Calculated properties

- Ga2AlBAs4 in P3m1: GFN1-xTB (tight binding) (remark: without LO-TO splitting) top zone-centre optical mode 598 cm^-1
- ordered SrBr0.5Cl0.5I in Cm: BEEF-vdW (remark: doubtful: the cell and its end members may not have kept one structure) mixing energy relative to SrBrI and SrClI in the C2/m structure 4.287 meV/atom
- rhombohedral LaFeO3 in R-3c, +1.2% biaxial strain in the (0001) plane: r²SCAN V/N 12.4 A^3/atom; vs experimental value: unstrained LaFeO3 (Pnma): volume = 12.14 Å³/atom (275 K, diffraction)
- 3R-MoSSe in R3m, -1.5% (0001) biaxial strain: GW (G0W0@HSE06) (remark: doubtful: the step to a band edge, which was taken from another method's bands, may not hold here) calculated VBM–CBM gap 1.46 eV; vs experimental value: MoSSe (P3m1): optical gap = 1.78 eV (film, 1 layer, 0 K, photoluminescence of the neutral exciton)
- Ba5Se4Te in I4/m: r2SCAN0 calculated min. direct gap 3.679 eV
- rock-salt CsBr in Fm-3m: r²SCAN V/N 49.0 A^3/atom
- Ga2Co2LaB in P4/mmm, shear strain of +1.12% between the [100] and [001] directions: r²SCAN mean nearest-neighbour (NN) spacing 2.287 Å, min. Co–1NN distance 2.004 Å, d_max from Co to its first coordination shell 2.004 Å
- NiTiGe in P-6m2: PBEsol compression modulus 170 GPa